Q: What does MACE-MPA-0 (machine-learned potential) give for half-Heusler GeIrNb in No. 216 (remark: without LO-TO splitting)?
A: The highest Γ-point phonon frequency is 170 cm-1.

Task: estimate the LDA result for Al$_5$CuTa$_2$ in No. 123 (constrained to the Mo$_2$CuAl$_5$ lattice).
Answer: density of states within about 0.2 eV of the Fermi energy 0.539 states/eV per atom

Task: estimate the BEEF-vdW result for Mo$_3$S$_3$Se$_2$Te in No. 156 (uniaxial strain ε = +1.6% along [1$\bar{1}$00]).
Answer: strain-induced change in total energy 2.438 meV/atom and tension-positive uniaxial stress 2.327 GPa

Task: estimate the SCAN+rVV10 result for La2Rh4NiPdB2 in I4/mmm (+3% uniaxial strain along [001]).
Answer: density of states within about 0.2 eV of the Fermi energy 0.220 states/eV per atom

Q: What does SevenNet-0 (machine-learned potential) give for BrKO$_6$Pd in No. 149?
A: The enthalpy of formation is -0.27 eV atom⁻¹.

Task: estimate the HSEsol result for MgPd$_2$Y in No. 123.
Answer: density of states within about 0.2 eV of the Fermi energy 0.374 states/eV per atom and mean carrier speed at the Fermi energy 7.226 10⁵ m/s

Task: estimate the HSE06 result for CdLa$_2$O$_2$ in No. 139 (constrained to the La$_2$ZnO$_2$ lattice).
Answer: theoretical bandgap energy 0.00 eV

Q: What does PET-OMat-S (machine-learned potential) give for GaAl2N3 in P-3m1 (at 8 GPa)?
A: The orientation-averaged phonon thermal conductivity at 300 K is 20.83 W/(m K), the lattice contribution to the thermal conductivity normal to the c axis at 300 K is 22.35 W/(m K), the κ$_{ph}$ ∥ c at 300 K is 17.80 W/(m K) and the mean κ$_{lat}$ of the monoisotopic crystal at T = 300 K is 21.03 W/(m K).

When Li2O (Fm-3m) is measured, the volume is 8.23 Å³/atom (diffraction).
Task: estimate the PBEsol0 result for Li$_2$O in No. 225.
Answer: average volume per atom 7.8 A^3/atom

Q: What does PET-OMat-S (machine-learned potential) give for LaCo2Ga2B in P4/mmm (+2.25% shear strain between [100] and [001])?
A: The lowest optical phonon frequency at Γ (imaginary shown as negative) is 105.3 cm-1.

Q: What does PBEsol give for O$_5$Sr$_4$Zn in No. 139?
A: The stiffness matrix element C33 is 176.2 GPa, the stiffness matrix element C44 is 50.62 GPa, the VRH Poisson's ratio is 0.248, the longitudinal sound speed in the polycrystalline material is 5.595 km/s, the transverse wave speed c$_T$ in a polycrystalline solid is 3.237 km/s and the Θ$_D$ (elastic) is 427.9 K.

Task: estimate the SCAN result for AgI$_6$LiPb$_2$ in No. 146.
Answer: CBM effective mass 0.65 m₀

Q: What does PBEsol give for Ga$_2$NSb in No. 26 (at a pressure of 4 GPa)?
A: The average volume per atom is 17.8 A^3/atom.

Task: estimate the HSE06 result for Al$_2$Pt$_2$Rh in No. 164.
Answer: enthalpy of formation -1.08 eV atom⁻¹

Task: estimate the PBEsol result for BeLi$_2$Si in No. 216.
Answer: average volume per atom 11.6 A^3/atom

Task: estimate the HSE06 result for monoclinic NiO$_4$W ((100)-plane biaxial strain: -1.5%) (remark: not the ground state).
Answer: longest W bond length in the first coordination shell 2.105 Å and out-of-plane strain normal to (100) 1.545 %